{"formula": "Hf1 Nb1 Te6 Zr1", "case": "I_Te (next to 1 Hf and 2 Zr) in a sheet, 1/18 substitution", "xc": "r2SCAN meta-GGA", "remark": "doubtful: it includes the strain energy of another functional's geometry", "ΔE_sub [eV]": -0.20}
{"formula": "Si2 Ti1 W1", "sg": "#44", "case": "(100) slab, 9.3 Å thin film", "xc": "DFT (PBE)", "remark": "doubtful: it includes the strain energy of another functional's geometry", "surface energy [J/m2]": 2.12}
{"formula": "costibite CoSbS", "sg": "Pmn21", "case": "(100) surface, 9.0 Å film", "xc": "DFT (PBE)", "DOS within ~0.2 eV of EF [states/eV per atom]": 0.760}
{"formula": "Co4 Fe1 Ni3", "sg": "#156", "xc": "r2SCAN meta-GGA", "DOS within ~0.4 eV of EF [states/eV per atom]": 0.874, "near-EF spin polarization [%]": -69.65, "largest local spin magnetic moment μ_spin [Bohr magnetons]": 2.674}
{"formula": "Hg3 Se2 Te3 Zn2", "sg": "#160", "xc": "MACE-MPA-0 (machine-learned potential)", "mean atomic volume [Å3/atom]": 31.6}
{"formula": "Ta1 W2", "sg": "#164", "xc": "DFT (PBE)", "mean atomic volume [Å3/atom]": 16.7}
{"formula": "TaWN2", "sg": "P3m1", "case": "(11-20) surface, 6.1 Å film", "xc": "r2SCAN meta-GGA", "remark": "doubtful: it includes the strain energy of another functional's geometry", "surface energy [J/m2]": 1.21}
{"formula": "IrCu4Al5", "sg": "P4/m", "case": "neutral Cu vacancy, 30-atom cell", "xc": "revPBE", "DOS within ~0.4 eV of EF [states/eV per atom]": 0.247}
{"formula": "Al2 Ti1", "sg": "#65", "case": "(100) slab, 3.9 Å thin film", "xc": "DFT (PBEsol)", "workfunction [eV]": 4.22}
{"formula": "Nb1 Re1 Si4", "sg": "#12", "case": "(100) slab, 7.9 Å thin film", "xc": "DFT (PBE)", "DOS within ~0.2 eV of EF [states/eV per atom]": 0.574}
{"formula": "FeB-type hafnium monosilicide", "sg": "#62", "case": "Va_Si^{0}, 32-atom simulation cell, Hf-rich chemical potentials", "xc": "SevenNet-l3i5 (machine-learned potential)", "formation energy [eV]": 0.26}
{"formula": "BaCuP", "sg": "P63/mmc", "case": "neutral H interstitial, 24-atom cell, from the pure elements", "xc": "DFT-LDA", "formation energy [eV]": -0.16}
{"formula": "Ru2O3 (diruthenium trioxide)", "sg": "#15", "case": "F_O (site 2 of 2), 16.7% F substitution", "xc": "DFT (PBE)", "a-axis lattice constant [Å]": 8.478, "b [Å]": 5.316, "lattice constant c [Å]": 5.665, "mean distance between the dopant and its 4 nearest neighbours [Å]": 2.228, "ΔV_atom/V_atom [%]": 4.227}
{"formula": "Bi1 Sb1 Se3", "sg": "#160", "case": "two-dimensional (2D) nanosheet, layer number N = 1", "xc": "r²SCAN+rVV10", "theoretical band-gap energy [eV]": 0.97}
{"formula": "Ag1 Au3 Cu1 Sn3", "sg": "#6", "xc": "DFT (PBE)", "a-axis lattice constant [Å]": 5.529, "b [Å]": 4.309, "lattice constant c [Å]": 7.385, "angle between the a and c axes of the conventional cell [degrees]": 90.67}
{"formula": "F6 K2 Mg1 Zn1", "sg": "#225", "xc": "r²SCAN+D3(BJ)", "bulk modulus K [GPa]": 84}
{"formula": "alpha-elemental gadolinium", "case": "(0001) slab, 8.5 Å thin film", "xc": "DFT (PBEsol)", "remark": "doubtful", "DOS within ~0.2 eV of EF [states/eV per atom]": 2.881, "near-EF spin polarization [%]": -20.45}
{"formula": "Co2C (dicobalt carbide)", "sg": "#58", "case": "(100) slab, 10.8 Å thin film", "xc": "r2SCAN meta-GGA", "total magnetic moment per atom [Bohr magnetons per atom]": 0.35}
{"formula": "Bi5 Ga1 In4", "sg": "#119", "case": "(100) slab, 9.6 Å thin film", "xc": "WC", "ionization energy [eV]": 4.01}
{"formula": "Al8 Ta1 Ti1", "sg": "#10", "xc": "EAM (force field)", "remark": "doubtful: it relaxed to a cell whose proportions differ from the given one's by over 8%", "mean atomic volume [Å3/atom]": 16.9}
{"formula": "KNO3", "sg": "R3m", "case": "(11-20) surface, 11.0 Å film", "xc": "r2SCAN meta-GGA", "surface energy [J/m2]": 0.22}
{"formula": "Sb2 Se1 Te2", "sg": "#160", "case": "two-dimensional (2D) nanosheet, layer number N = 1", "xc": "r²SCAN+D3(BJ)", "theoretical direct band gap [eV]": 1.010, "expt.": "bulk Sb2 Se1 Te2 (R-3m): band gap 0.34 eV (296 K, optical transmission)"}
{"formula": "rock-salt lanthanum monoantimonide", "case": "(001) slab, 19.6 Å thin film", "xc": "DFT (PBE)", "theoretical band-gap energy [eV]": 0.00, "expt.": "bulk LaSb (NaCl type, Fm-3m): band gap 0 eV (a metal, no gap)"}
{"formula": "Ni5 Pd1", "sg": "#12", "case": "(100) slab, 7.5 Å thin film", "xc": "r2SCAN meta-GGA", "total magnetic moment per atom [Bohr magnetons per atom]": 0.71}